Compound & Symmetry & Method & Remark & CBM effective mass [mₑ] & experiment \\
\hline
ordered LiCd0.5Zn0.5Sb & R3m, no. 160 & WC & doubtful: the gap is so narrow that the bands may be inverted & 0.03 & - \\
Ba2SbH & P4/nmm & DFT (PBEsol) & - & 0.18 & - \\
AsCl2Br & P1, no. 1 & rVV10 & doubtful: it relaxed to a cell whose proportions differ from the given one's by over 8% & 0.46 & - \\
La3InS6 & R3, no. 146 & r²SCAN+D3(BJ) & - & 0.98 & - \\
dicadmium stannate & C2/m, no. 12 & DFT (r2SCAN) & - & 0.20 & Cd2SnO4 (alloy, Fd-3m): electron mass = 0.33 m_e (film, conductivity) \\
CdInAlO4 & Imma, no. 74 & r²SCAN+D3(BJ)-ATM & - & 0.26 & - \\
Ca6Se3TeS2 & C2/m, no. 12 & DFT-LDA & doubtful & 0.39 & - \\
Pb2SnZnSe4 & Pm, no. 6 & DFT (PBEsol) & - & 0.44 & - \\